First-principles data

Cu2S in Pbcm; a learned potential, at 300 K with vibrations, on a structure that the potential relaxed and DFT didn't; volume at 300 K with vibrations by a learned potential 15.97 Å³ per atom [experimental value: Cu2S (P43212): volume 15.02 Å³/atom (diffraction)]
Ti5Ga3H in P63/mcm; a learned potential, at 300 K with vibrations, on a structure that the potential relaxed and DFT didn't; volume at 300 K with vibrations by a learned potential 14.84 Å³ per atom